Ba2 O9 Sr1 Ti3 (space group P4mm), +2.4% (001) biaxial strain, out-of-plane dimension fixed by rigid-ion Morse (force field) (remark: doubtful) → energy relative to the unstrained cell 15.19 meV/atom, mean in-plane stress, positive in tension 7.556 GPa
hcp Ni (space group P63/mmc), +1.6% uniaxial strain along [1-100], other dimensions held by LDA → density of states within about 0.2 eV of the Fermi level 2.025 states/eV per atom, spin polarisation near the Fermi level -83.36 %, largest spin moment on one atom 0.681 μB, energy relative to the unstrained cell 3.394 meV/atom, uniaxial stress, positive in tension 6.166 GPa; vs measured: unstrained Ni (Fm-3m): ordered moment = 0.62 μB (for Ni, neutron scattering)
3R-indium monoselenide by r2SCAN+D3(BJ)-ATM → shear modulus (Hill average) 14.50 GPa, Young's modulus (Hill average) 36.60 GPa, elastic constant C11 70.19 GPa, elastic constant C12 22.61 GPa, elastic constant C13 10.90 GPa
N4 V1 Zn4 (space group P-43m), external pressure of 10 GPa by TPSS → net magnetic moment 0.1 μB/atom
Co1 O2 Zn1 (space group P3m1), AFM, alternating (10-10) planes by PBEsol → net magnetic moment 0.0 μB/atom
As1 Br2 K1 Sn2 (space group P-6m2) by PBE → formation energy -0.8 eV/atom
MnBi2Se4 (space group C2/m), -1% biaxial strain in the (001) plane by PBE → net magnetic moment 0.7 μB/atom
Ba2 F2 Ga1 O4 Sc1 (space group I4/mmm), (110) in-plane biaxial strain of +1% by MACE-MPA-0 (machine-learned potential) → energy relative to the unstrained cell 1.360 meV/atom, mean in-plane stress, positive in tension 1.508 GPa
O6 Si2 Ti1 (space group C2), external pressure of 2.5 GPa by SevenNet-0 (machine-learned potential) → volume 14 Å³/atom
Au1 Mn2 Ni1 Pb2 (space group R3m) by PET-OMat-S (machine-learned potential) (remark: without LO-TO splitting) → highest zone-center phonon frequency 205 cm-1
ordered ReS1.5Se0.5 (space group Pm) by PBE+D3(BJ) → formation energy -0.4 eV/atom
Cl6 Cr1 Rb3 (space group I4/mmm) by PBEsol → calculated band gap 1.5 eV
Br1 Ge1 I2 Tl1 (space group Cm) by GW (G₀W₀@PBE) → calculated smallest direct gap 1.278 eV
Cd2SSe (space group Cm) by LDA → calculated band gap 0.7 eV
ordered Mg0.5Zn0.5S0.75Te0.25 (space group P3m1) by PBE → density 3.497 g/cm³, mean distance to the nearest neighbour 2.454 Å, lattice constant a 4.056 Å, lattice constant c 13.44 Å, mean distance from the Mg site to its 4 nearest neighbours 2.548 Å
C5 Nb2 Ta1 W3 (space group Cm), (010) in-plane biaxial strain of +2% by PBEsol → density of states within about 0.4 eV of the Fermi level 0.404 states/eV per atom, energy relative to the unstrained cell 14.49 meV/atom, mean in-plane stress, positive in tension 10.39 GPa
Br4 Cu1 Na3 (space group P-43m) by PBE → volume 32 Å³/atom
Cr1 Cu1 K1 N2 (space group P-4m2), in the unit cell of KCuWN2 by optB88-vdW → spin polarisation near the Fermi level 99.74 %, largest spin moment on one atom 2.226 μB
As1 Cu6 O8 P1 (space group P23) by LDA (remark: doubtful) → density of states within about 0.4 eV of the Fermi level 0.189 states/eV per atom
Al1 Ga2 P3 (space group C222), (010) in-plane biaxial strain of -3% by PBE (remark: doubtful) → mean electron effective mass 0.30 m_e
Ir1 Mo1 Ru5 W1 (space group Amm2), +2.4% shear deformation between [100] and [001] by PBEsol → calculated band gap 0.0 eV
MoWTe4 (space group C2/m), +3.6% uniaxial strain along [010], other dimensions held by rev-vdW-DF2 → uniaxial stress, positive in tension 3.992 GPa
Ag1 Ru1 (space group R-3m), in the unit cell of CoAg by PBE → calculated band gap 0.0 eV
ordered ZnSn0.5Ge0.5N2 (space group Pc) by PBE+D3(BJ) → hole mass (harmonic mean over directions) 0.312 m_e